formula  symmetry  system  expt.  theory  remark  result
K3Ba5Au10Sn2  R-3m, rhombohedral  non-spin-polarized  -  DFT (PBE)  -  volume 34.8 Å³/atom
Y2RuAl  Fm-3m, cubic  -  -  r2SCAN meta-GGA  -  ΔEf -0.37 eV/atom
I-Cu2WS4  I-42m, tetragonal  -  band gap = 2.1 eV (powder, diffuse reflectance)  HSE06 hybrid DFT  -  computed energy gap 2.34 eV
CuGaSe2 containing 10^18.5 Li atoms/cm³, grown at 650 °C, anion richness 1 (0 = anion-poor, 1 = anion-rich) and copper share 1  -  -  -  VASP (PBEsol with hybrid band edges)  a lower limit  log₁₀ solid solubility (cm⁻³) 21.50
NpOCl  P4/nmm, tetragonal  -  -  r2SCAN meta-GGA  -  magnetic moment per atom 0.00 μB/atom
LaNiP  I4_1md, tetragonal  (112) surface  -  learned potential, on a structure that it relaxed and DFT didn't  -  E_ads(H) from an ML potential on its own relaxed geometry without DFT relaxation -0.84 eV; E_ads(N) from an ML potential on its own relaxed geometry without DFT relaxation -0.39 eV; ΔΔE_ads(H − N) with both relaxation and energies from a machine-learning interatomic potential and no DFT relaxation -0.45 eV
Ba2Pt2Cu  Cmce  (021) surface  -  r2SCAN meta-GGA  -  specific surface energy 0.59 J m-2
Th2N2Te  P-3m1, trigonal  -  -  r2SCAN meta-GGA  -  computed energy gap 1.04 eV
BaCuAu  P-6m2, hexagonal  -  -  DFT (PBE)  -  volume 27.1 Å³/atom
MOS structure (gate HfN, dielectric 2.5 nm HfO2, IL 0.5 nm SiO2) with 2 W at the contact plane, 3 C at the O plane and another 1 C at the second plane  -  -  -  Tsu-Esaki tunnelling with the PBEsol/HSE06 barrier and PBEsol band mass  -  log10 of the gate leakage J_leak -5.59 A/cm²
RhBe (B2) with Be richness of 0.7  -  -  -  DFT (PBE)  -  average work function Φ_avg 4.24 eV; average surface stress σs -0.647 N/m
3-fold VO beside the dopant in La-doped polar HfO2 with Δμ(O) = −2 eV  -  -  -  Ours   (r2SCAN, Freysoldt)  -  E_relax for the first trapped electron 0.984 eV; optical trap depth of the first electron 2.77 eV; EB 1.89 eV
KSiH3  R3m, rhombohedral  -  -  r2SCAN meta-GGA  -  mass per unit volume 1.26 g cm⁻³; cohesive energy 2.66 eV/atom
ordered Ba0.5Sr0.5SiO3  P2_1, monoclinic  -  -  r2SCAN with spin-orbit coupling, ΔSCF scaled to measurement  -  E_abs(Pb²⁺, A band) 4.90 eV
Pt Σ5(210) with two Bi  -  -  -  Ours   (PBE)  -  GB energy -0.158 J m-2; mean solute segregation energy -1.20 eV per solute
ThTeS  Pnma  -  -  r2SCAN+rVV10  -  mass per unit volume 8.25 g cm⁻³; ΔE vs. competing phases -98 meV atom⁻¹; cohesive energy 5.95 eV/atom